DFT results

[hybrid DFT (HSE06)] KLaTi2O6 (Amm2): theoretical Eg (direct) = 3.925 eV
[HSEsol] KAgBrI (R3m), at 1.5 GPa: theoretical Eg (direct) = 3.338 eV
[DFT-PBE] MoSe2, 2D form: theoretical Eg (direct) = 1.450 eV
[PBE0@PBE] Hg2SO4 (P2/c), -1% biaxial strain in the (001) plane: theoretical Eg (direct) = 4.840 eV
[DFT-PBE] Bi2S3, 2D form: theoretical Eg (direct) = 1.495 eV
[HSE03] LaCuTi2O6 (P4/mmm): theoretical Eg (direct) = 3.042 eV
[hybrid DFT (HSE06)] Al2CO (P-6m2): theoretical Eg (direct) = 2.949 eV
[revPBE] ordered Ga0.875Al0.125P (P3m1), -3% biaxial strain in the (0001) plane, other dimensions held: theoretical Eg (direct) = 1.738 eV
[hybrid DFT (HSE06)] cubic BAs (F-43m), +3.38% shear strain between [110] and [001]: theoretical Eg (direct) = 3.708 eV [measured: unstrained BAs (zinc blende, F-43m): smallest direct gap 4.12 eV (300 K, spectroscopic ellipsometry)]
[DFT-PBE] H2CdGeO4 (Pm), -2% biaxial strain in the (001) plane: theoretical Eg (direct) = 1.605 eV
[rSCAN] ordered Sn0.25Si0.75 (Fmm2), +1.8% shear strain between [100] and [001]: theoretical Eg (direct) = 0.439 eV
[DFT-PBEsol] MoSSe, sheet, +3% biaxial strain in its plane: theoretical Eg (direct) = 1.357 eV